## B1 TiC
WC+SOC results
calculated electronic band gap: 0.0 eV

## Hf3Si4Ge7 (space group Cm)
DFT (PBEsol) results
mean density of states in a window of roughly ±0.4 eV centred on EF: 0.418 states/eV per atom

## TaCrN2 (space group P-6m2), external pressure of 6 GPa
AM05 results
magnetic moment per atom: 0.2 μB/atom

## Cd2WC2 (space group Imm2)
DFT (PBEsol) results
volumetric mass density: 7.821 g/cm^3
mean NN distance: 2.153 angstrom
a-axis length: 3.053 angstrom
lattice constant b: 8.326 angstrom
cell parameter along the c axis: 7.227 angstrom
average W-site bond length (4 nearest neighbors): 2.069 angstrom

## Zr2CSi (space group Pmmn), at 3 GPa
DFT (r2SCAN) results
V/N: 16 Å3/atom

## B20 MnSi (space group P213)
DFT (r2SCAN) results
mean density of states in a window of roughly ±0.2 eV centred on EF: 0.391 states/eV per atom
spin polarization around the Fermi energy: -5.00 %
maximum atom-resolved spin moment: 2.156 μB
expt.: ordered moment 0.4 μB (cubic B20, for Mn, 0 K)

## hP12-WB2 (space group P6_3/mmc), +1% (10-10) biaxial strain, out-of-plane dimension fixed
DFT (PBE) results
mean NN distance: 1.948 angstrom
smallest first-neighbour distance of boron: 1.744 angstrom
longest B–neighbour distance in the first coordination sphere: 1.868 angstrom

## ordered Ge0.25Si0.75 (space group C2)
DFT (PBE) results
V/N: 19 Å3/atom

## Hf3Ti2NbN6 (space group Amm2)
DFT (PBE) results
a-axis length: 5.375 angstrom
lattice constant b: 3.061 angstrom
cell parameter along the c axis: 15.90 angstrom
volumetric mass density: 10.26 g/cm^3
mean NN distance: 2.195 angstrom
smallest first-neighbour distance of nitrogen: 2.178 angstrom

## K2BaGeO4 (space group I-4)
HSE06@PBE results
calculated electronic band gap: 4.5 eV

## ordered Ge0.5Si0.5O2 (space group Pmn2_1), applied [001]–[100] shear of +1.5%
DFT (r2SCAN) results
electron band mass: 0.40 m_0

## MnFePt2 (space group I-4m2), uniaxial strain ∥ [001]: -1.5%
MACE-MPA-0 (machine-learned potential) results
V/N: 14 Å3/atom

## Hf3Nb3C2N4 (space group Cm)
PET-OMat-S (machine-learned potential) results
Voigt–Reuss–Hill shear modulus: 145.5 GPa
Young's modulus E in the Hill approximation: 368.1 GPa
energy relative to the C2/m ordering with 50% unlike pairs: -6.491 meV per atom
Hill-averaged Poisson ratio: 0.265
longitudinal wave velocity of the polycrystalline aggregate: 6.519 km s⁻¹
polycrystalline transverse sound velocity: 3.688 km s⁻¹

## V8N5 (space group Cmmm)
PET-OMat-S (machine-learned potential) results
Voigt–Reuss–Hill shear modulus: 115.3 GPa
Young's modulus E in the Hill approximation: 300.9 GPa
Hill-averaged Poisson ratio: 0.305
longitudinal wave velocity of the polycrystalline aggregate: 8.265 km s⁻¹
polycrystalline transverse sound velocity: 4.375 km s⁻¹
θD^el: 672.9 K

## Pd2Co3Si10 (space group R-3m)
DFT (PBEsol) results
V/N: 14 Å3/atom

## CuPt-ordered GaP0.5As0.5
DFT (LDA) results
calculated electronic band gap: 0.6 eV
expt.: GaP0.5As0.5 (alloy, F-43m): band gap 2.0 eV (300 K)

## ordered Cd0.5Hg0.5S0.5Te0.5 (space group P3m1), uniaxial strain ∥ [0001]: +0.5%
DFT (PBE) results
strain energy: 0.105 meV per atom
uniaxial stress (tension positive): 0.273 GPa

## Pd3P2S8 (space group P-3m1), +1.5% uniaxial strain along [1-100]
PBE+D3(BJ) results
remark: without LO-TO splitting
ω_max(Γ): 700 1/cm
expt.: unstrained Pd3P2S8 (P-3m1): highest zone-centre phonon 720 cm⁻¹ (Raman)

## trigonal Te (space group P3121), +3% biaxial strain in the (0001) plane
PBE+D3(BJ) results
remark: without LO-TO splitting
ω_max(Γ): 128 1/cm
expt.: unstrained Te (P3221): highest zone-centre phonon 141 cm⁻¹ (Raman at room temperature)

## CoNi2Si6 (space group P-3m1), applied [1-100]–[0001] shear of +2.25%
rVV10 results
calculated electronic band gap: 0.0 eV

## ordered Mg0.4Zn0.6O (space group R3m), (0001) biaxial strain, ε = -1.6%
DFT (PBE) results
V/N: 12 Å3/atom

## Bi2SeTe2, sheet
WC results
remark: doubtful
ionization potential: 5.9 eV

## ordered In0.5Ga0.5Bi (space group P-4m2)
PET-OMat-S (machine-learned potential) results
V/N: 37 Å3/atom

## ordered AgGaS0.5Se1.5 (space group P3m1)
PBE+D3(BJ) results
E_f: -0.1 eV/atom